Calculations on rhombohedral Ni<sub>3</sub>S<sub>2</sub> (R32) with r2SCAN+D4 yield a spin moment of nickel of 0.00 Bohr magnetons. Calculations on orthorhombic perovskite FeSmO<sub>3</sub> with BEEF-vdW (remark: 4f moments left out) yield a spin moment of iron of 3.64 Bohr magnetons. When FeSmO3 (Pnma) is measured, the ordered moment is 3.692 μB (single crystal, for Fe, single-crystal neutron diffraction at 300 K). Calculations on MnWO4 (P2/c) with BLYP yield a cell length a of 4.835 Å, a unit-cell edge length b of 5.896 Å, a lattice parameter c of 5.066 Å and a beta of 91.07 degrees. As measured, it has a = 4.824, b = 5.75, c = 4.99 Å (on the paper's own axes). With DFT (r2SCAN), we obtain for monoclinic MnCoNiLi<sub>3</sub>O<sub>6</sub> (C2) (remark: the highest of several in any direction; with HSE06's ε∞) a zone-center LO phonon frequency of 704 cm-1. With revPBE+D3, we obtain for Eu2W3O12 (C2/c) (remark: D3 may have made this false) a spin moment of europium of 6.00 Bohr magnetons. Calculations on Tl-2212 (Cu<sub>2</sub>CaBa<sub>2</sub>Tl<sub>2</sub>O<sub>8</sub>) with optB88-vdW yield a calculated band gap of 0.00 eV. With HISS, we obtain for orthorhombic SbSeI (Pnma) (lattice parameters and atomic positions from r2SCAN+rVV10) a calculated band gap of 2.24 eV. In the lab, SbSeI (Pnma) shows a band gap of 1.7 eV. Calculations on A15 Nb3Al (Pm-3n) with rVV10 yield a cell length a of 5.225 Å. Measurements on it find a = 5.198 Å (A15, filaments in reacted powder-metallurgy wire, probably off-stoichiometric or oxygen-containing, X-ray diffraction). Calculations on CsCl-type TlI (Pm-3m) with DFT-PBE yield a calculated min. direct gap of 2.10 eV. Experimentally, TlI (Cmcm) has a band gap of 2.87 eV (single crystal, 2 K, polarised reflectance). Calculations on tetragonal VTbO<sub>4</sub> (I4<sub>1</sub>/amd) with r2SCANh yield an isotropic shear modulus of 54.2 GPa, an E (polycrystalline average) of 145 GPa, a ν (polycrystalline) of 0.334, an elastic constant C<sub>11</sub> of 266 GPa, an elastic constant C<sub>12</sub> of 49.2 GPa and an elastic constant C<sub>13</sub> of 91.0 GPa. When it is measured, the C11 is 240 GPa and the C12 is 55 GPa. Calculations on rock-salt RbF (Fm-3m) with HSE06+D3 yield an isotropic shear modulus of 15.2 GPa, an E (polycrystalline average) of 39.4 GPa, a ν (polycrystalline) of 0.296, an elastic constant C<sub>11</sub> of 70.6 GPa, an elastic constant C<sub>12</sub> of 12.9 GPa and an elastic constant C<sub>13</sub> of 12.9 GPa. In the lab, it shows a shear modulus of 12.84 GPa (NaCl structure, polycrystal, 298 K, Voigt-Reuss-Hill average of single-crystal constants, from single-crystal elastic constants), a Young's modulus of 33.35 GPa (NaCl structure, polycrystal, 298 K, Voigt-Reuss-Hill average of single-crystal constants, from single-crystal elastic constants), a Poisson's ratio of 0.303 (rock salt, single crystal, 300 K, Hill average from single-crystal constants, ultrasonic pulse), a C11 of 55.2 GPa (NaCl type, single crystal, 298 K) and a C12 of 13.95 GPa (NaCl structure, single crystal, 298 K, adiabatic, ultrasonic). Calculations on chalcopyrite AlCuTe<sub>2</sub> with DFT-PBE yield a cell length a of 6.098 Å and a lattice parameter c of 12.093 Å. In the lab, it shows a = 5.976, c = 11.8 Å (chalcopyrite, 298 K). With r2SCANh, we obtain for rock-salt YbTe an isotropic shear modulus of 29.8 GPa, an E (polycrystalline average) of 72.0 GPa, a ν (polycrystalline) of 0.209, an elastic constant C<sub>11</sub> of 103 GPa, an elastic constant C<sub>12</sub> of 10.2 GPa and an elastic constant C<sub>13</sub> of 10.2 GPa. Calculations on α-Ge with revPBE (remark: the same as without the splitting, since it has no polar mode) yield a highest zone-center phonon frequency with LO-TO splitting of 268 cm-1. In the lab, it shows a zone-centre LO phonon of 37 meV (p-type). Calculations on 2H-MoSe<sub>2</sub> with DFT-PBEsol yield an ε(0) of 13.8. Experiment gives it a static permittivity of 17.8 (2H, in the basal plane, infrared reflectivity). Calculations on AlB2-type HfB<sub>2</sub> with r2SCAN-L yield a formation energy of -0.98 eV/atom. In experiments on it, the formation enthalpy is -336.6 kJ/mol, or -1.163 eV/atom (hexagonal, 298 K). Calculations on WTe2 (Pmn21) with AM05 (remark: it relaxed far from the starting structure) yield a cell length a of 3.431 Å, a unit-cell edge length b of 6.247 Å and a lattice parameter c of 22.837 Å. As measured, WTe2 (Pmn21) has a = 3.496, b = 6.282, c = 14.073 Å (orthorhombic Td, earlier experimental lattice parameter, on the paper's own axes). With DFT-PBE, we obtain for hexagonal V<sub>6</sub>BaO<sub>11</sub> (P6<sub>3</sub>/mmc) a cell length a of 5.831 Å and a lattice parameter c of 13.313 Å. With SCAN, we obtain for zinc-blende CdSe (F-43m) an elastic constant C<sub>33</sub> of 64.7 GPa, an elastic constant C<sub>44</sub> of 23.8 GPa and an elastic constant C<sub>66</sub> of 23.8 GPa. With PBE+D3, we obtain for B2 RuSc a formation energy of -0.55 eV/atom. Experiment gives it a formation enthalpy of -89 kJ/mol (give or take 0.023, by direct synthesis calorimetry). Calculations on rock-salt LiF with r2SCAN+D3 (remark: without LO-TO splitting) yield a top zone-centre optical mode of 339 cm-1. Experimentally, LiF (Fm-3m) has a highest zone-centre phonon of 305.2 cm⁻¹. With OFR2, we obtain for MAX-phase V<sub>2</sub>GeC a cell length a of 2.998 Å and a lattice parameter c of 11.967 Å. In the lab, it shows a = 3, c = 12.25 Å (MAX phase). Calculations on rock-salt KBr (Fm-3m) with r2SCANh yield an ε<sub>inf</sub> of 2.41. Experiment gives it an electronic permittivity of 2.4 (rock salt). With r2SCAN+U, we obtain for monoclinic MnBiO<sub>3</sub> (C2/c) an average volume per atom of 12.5 Å³ per atom.